Computed values

Crystal & Symmetry & Method & Shear modulus [GPa] & Young's modulus E [GPa] & experiment \\
\hline
ScRuSi & P-62m & DFT (r2SCAN) & 108 & 267 & - \\
BaSrHfZrO6 & F-43m & DFT (r2SCAN) & 99 & 247 & - \\
intermetallic Cu3Ag & P4/nmm, no. 129 & DFT (r2SCAN) & 33 & 91 & - \\
zirconium nickel phosphide ZrNi4P2 & P4_2/mnm, no. 136 & DFT (r2SCAN) & 91 & 238 & - \\
gadolinium nickel silicide GdNiSi3 & Cmmm, no. 65 & r²SCAN+rVV10 & 95 & 229 & - \\
magnesium mercury cadmium selenide MgHgCd2Se4 & I-42m, no. 121 & r²SCAN+rVV10 & 15 & 40 & - \\
Y6In2O & Fm-3m & DFT (r2SCAN) & 32 & 83 & - \\
fcc lead & - & r²SCAN+rVV10 & 11 & 32 & shear modulus 5.5 GPa (fcc), Young's modulus 16 GPa \\
barium metaniobate & Pbam, no. 55 & DFT (r2SCAN) & 55 & 144 & - \\
titanium niobium carbide Ti3NbC4 & Pm-3m, no. 221 & DFT (r2SCAN) & 209 & 501 & Ti0.75Nb0.25C (alloy, Fm-3m): Young's modulus 497 GPa (nanoindentation) \\
SbTeSe & C2/m, no. 12 & r²SCAN+rVV10 & 13 & 34 & - \\
hafnium tin oxide HfSnO4 & P2/c, no. 13 & r²SCAN+U & 88 & 230 & - \\